DFT results

triclinic Pb₂Na₁₃ (1-21) surface (#2)
functional: DFT (r2SCAN)
workfunction: 2.64 eV

Fe3Co7 (P4/mmm)
functional: DFT (r2SCAN)
bulk modulus: 204 GPa

monoclinic barium disulfide (BaS₂) (#15)
functional: r2SCANh
computed bandgap: 2.65 eV
expt.: BaS2 (C2/c): band gap = 2.72 eV (nanostructure, diffuse reflectance)

rhombohedral WBi₆O₁₂ (#148)
functional: DFT (r2SCAN)
shear modulus μ: 28 GPa
modulus of elasticity: 74 GPa

HgMoO4 (C2/c), (010) surface
functional: DFT (r2SCAN)
surface energy σ: 0.36 J m⁻²

alpha-rubidium azide (#140)
functional: DFT (r2SCAN)
ion-clamped dielectric constant (r²SCAN): 2.46

monoclinic GaSc₄Te₃ (#13)
functional: DFT (r2SCAN)
bulk modulus: 64 GPa

PbB2Se4 (P21/c)
functional: HSE06+D3
net magnetization: 0.00 Bohr magnetons per atom

WC-type ZrSe
functional: DFT (r2SCAN)
enthalpy of formation: -1.55 eV per atom

rhombohedral SnPb₂SrTe₄ (#166)
functional: HSEsol
computed minimum vertical gap between the valence and conduction bands: 1.08 eV
volumetric mass density: 6.98 g/cm3
energy above the convex hull of competing phases: 22 meV atom⁻¹

monoclinic AlNaRb₂O₃ (#12)
functional: r2SCAN+rVV10
average volume per atom: 16.9 Å³/atom

CuCd2InSe4 (I-42m), (101) surface
functional: r2SCAN+rVV10
surface energy σ: 0.56 J m⁻²

orthorhombic PtCaSi (#62)
functional: the RPA on the bulk modulus (on r2SCAN's orbitals)
random phase approximation (RPA) bulk modulus B: 112 GPa

rhombohedral BaAl₂O₇B₂ (#155)
functional: DFT (r2SCAN)
shear modulus μ: 29 GPa
modulus of elasticity: 80 GPa

orthorhombic terbium manganite (TbMnO₃) (#62)
functional: r2SCAN+U
volumetric mass density: 7.60 g/cm3
energy above the convex hull of competing phases: -37 meV atom⁻¹

orthorhombic FeMn₃ (011) surface (#47)
functional: DFT (r2SCAN)
surface energy σ: 2.17 J m⁻²

tetragonal ZrMgN₂ (#141)
functional: diffusion Monte Carlo on cohesion (with LDA's fixed nodes)
DMC cohesive energy: 5.89 eV per atom

hexagonal Ga₂Ni₃Sc (#194)
functional: DFT (r2SCAN)
bulk modulus: 147 GPa

CaNi3 (R-3m), (01-12) surface
functional: DFT (r2SCAN)
workfunction: 3.49 eV

half-Heusler FeTiSb
functional: DFT (r2SCAN)
bulk modulus: 102 GPa

Cr5Ga (P-3m1), (10-12) surface
functional: DFT (r2SCAN)
surface energy σ: 2.22 J m⁻²

hexagonal Ti₅Sb (#189)
functional: DFT (r2SCAN)
maximum local magnetic moment: 0.42 Bohr magnetons
saturation magnetisation μ_0M_s: 0.00 T
spin polarization ratio at the Fermi energy (absolute value): 9 %

stannite-type copper magnesium tin sulfide
functional: HSEsol
enthalpy of formation: -0.75 eV per atom

orthorhombic HfGe (#62)
functional: DFT (r2SCAN)
bulk modulus: 137 GPa

tetragonal Ga₂FeMn (110) surface (#123)
functional: DFT (r2SCAN)
surface energy σ: 1.38 J m⁻²

zirconium thallium carbide MAX phase
functional: DFT (r2SCAN)
enthalpy of formation: -0.75 eV per atom

triclinic Bi₂S₆O₂₁ (#2)
functional: DFT (r2SCAN)
bulk modulus: 32 GPa

triclinic magnesium metasilicate (MgSiO₃) (#2)
functional: DD-RSH-CAM
computed bandgap: 8.55 eV
expt.: MgSiO3 (enstatite, Pbca): band gap = 8.8 eV (300 K, normal-incidence specular reflectance)

hexagonal yttrium hydroxide (#176)
functional: r2SCAN+rVV10
bulk modulus: 87 GPa

rhombohedral Cd₄HgS₅ (11-20) surface (#160)
functional: r2SCAN+rVV10
ionization potential: 6.09 eV

tetragonal MgBaPF (#129)
functional: hybrid DFT (HSE06)
computed bandgap: 2.46 eV

Pt3Te2 (R32)
functional: r2SCAN+rVV10
shear modulus μ: 39 GPa
modulus of elasticity: 106 GPa